DFT results

## KSrLaBr6 (P-31c)
r2SCAN+rVV10 results
⟨q_Bader⟩(K): 0.86 e
⟨q_Bader⟩(Sr): 1.59 e
⟨q_Bader⟩(La): 2.03 e
⟨q_Bader⟩(Br): -0.75 e

## LaPdAuGe2 (P4/nmm)
r2SCAN results
optical absorption per unit volume of a small spherical particle in water between 400 and 700 nm: 19 μm²/μm³
optical absorption per unit volume of a small spherical particle in water between 700 and 1350 nm: 7.5 μm²/μm³

## NaCoZnH6 (P312)
r2SCAN results
Vzz(Na): -0.53 ×10²¹ V/m²
EFG asymmetry parameter η at the Na site: 0.00
absolute value of the nuclear quadrupole coupling constant of sodium: 1.34 MHz
maximum sodium nuclear quadrupole resonance (NQR) frequency: 0.671 MHz
Vzz(Co): 2.35 ×10²¹ V/m²
EFG asymmetry parameter η at the Co site: 0.00

## C10H10CuN2O6P2 (P-1)
r2SCAN+rVV10 results
Vzz(Cu): -11.8 ×10²¹ V/m²
EFG asymmetry parameter η at the Cu site: 0.12
absolute value of the nuclear quadrupole coupling constant of copper: 62.8 MHz
maximum copper nuclear quadrupole resonance (NQR) frequency: 31.5 MHz

## Cu3Au12In (P4/mmm)
r2SCAN results
mean Bader basin volume V_Bader of Cu: 11.5 Å³
mean Bader basin volume V_Bader of Au: 18.1 Å³
mean Bader basin volume V_Bader of In: 15.1 Å³

## LiCoPaO4 (Imma)
r2SCAN+U results
V/N: 13.0 A^3/atom

## TiSn4O10 (P-1)
r2SCAN results
computed direct-gap volume deformation potential aV: -9.29 eV
bulk modulus: 208 GPa

## Ca3Fe2Zr2SiO12 (I41/acd)
HSE06 results
max. abs. magnetic moment per Fe atom (within atomic spheres): 3.82 μB
max. abs. magnetic moment per O atom (within atomic spheres): 0.14 μB

## Cr2V4S9 (C2/c)
r2SCAN results
net magnetization: 0.93 Bohr magnetons per atom

## YScInAl (F-43m)
r2SCAN results
⟨q_Bader⟩(Y): 1.34 e
⟨q_Bader⟩(Sc): 1.32 e
⟨q_Bader⟩(In): -1.40 e
⟨q_Bader⟩(Al): -1.27 e

## HfMnRuPt (F-43m)
r2SCAN results
V/N: 16.0 A^3/atom

## Ni2Ru4Pt3 (C2/m)
r2SCAN results
real dielectric function ε1(633 nm): -31
imaginary dielectric function ε2(633 nm): 42

## ScZrRu2 (Fm-3m)
r2SCAN results
reflectance dip wavelength: 440 nm
reflectance R(λ_dip): 45 %

## KMn2PdBr8 (P-1)
r2SCAN+U+rVV10 results
effective electron mass at 6° to the [111] direction: 0.73 mₑ
effective electron mass at 24° to the [1−11] direction: 3.3 mₑ
effective electron mass at 28° to the [10−1] direction: 15 mₑ

## Li2AgTiF8 (Cmmm)
r2SCAN results
conduction-band density-of-states effective mass: 16 mₑ
effective density of states at the conduction band edge at room temperature: 1.6e+21 cm^-3
separation between the lowest conduction band and the next one of the same spin: 1.98 eV
hole effective mass mp*: 4.2 mₑ
hole DOS mass mdh: 14 mₑ
effective valence band density of states (300 K): 1.3e+21 cm^-3

## La2MgAs2 (P4/mbm)
r2SCAN+rVV10 results
resistivity–mean free path product along the worst axis: 102 ×10⁻¹⁶ Ω m²

## Ag6AuSn (P-6m2)
r2SCAN results
L*: 90
a* coordinate in CIELAB color space: -1
CIELAB b*: 5
CIELAB chroma C*: 5

## Rb3V2Br9 (P63/mmc)
r2SCAN+U+rVV10 results
dE_g/dP: -108 meV/GPa
computed slope of Eg versus the natural logarithm of volume: 1.86 eV
computed direct-gap volume deformation potential aV: 1.31 eV
logarithmic derivative of the magnetic moment with respect to volume: 0.05
bulk modulus: 17.3 GPa

## WCrPt6 (P4/mmm)
r2SCAN results
net magnetization: 0.55 Bohr magnetons per atom

## MnFeB (P-1)
r2SCAN results
highest spin moment in any atom-centred sphere: 2.55 μB

## La2MgZn4Ge3 (P-4m2)
r2SCAN results
interband imaginary permittivity ε″ at 0.5 eV: 58
interband imaginary permittivity ε″ at 0.75 eV: 38
interband imaginary permittivity ε″ at 1 eV: 36
interband imaginary permittivity ε″ at 1.25 eV: 29
interband imaginary permittivity ε″ at 1.5 eV: 24
interband imaginary permittivity ε″ at 2 eV: 22

## Sr3PdGa3Ge2 (P-62m)
r2SCAN results
real dielectric function ε1(633 nm): -1.3
imaginary dielectric function ε2(633 nm): 25

## Bi2WO6 (P42/mnm)
r2SCAN results
convex hull distance ΔE_hull: 128 meV/atom
atomization energy per atom: 5.00 eV per atom
ρ: 8.83 g/cm³
energy of formation including the spin-orbit interaction: -1.595 eV per atom
experiment: Bi2WO6 (Pca21): density 9.5 g/cm³, formation enthalpy -1441 kJ/mol, or -1.659 eV/atom (oxide-melt solution calorimetry)

## RbAgUS3 (Cmcm)
r2SCAN+rVV10 shifted to the HSE06 gap results
real part of the refractive index for E ∥ a at 589 nm: 2.58
RI at 589 nm (along b): 2.18
nc(589 nm): 2.44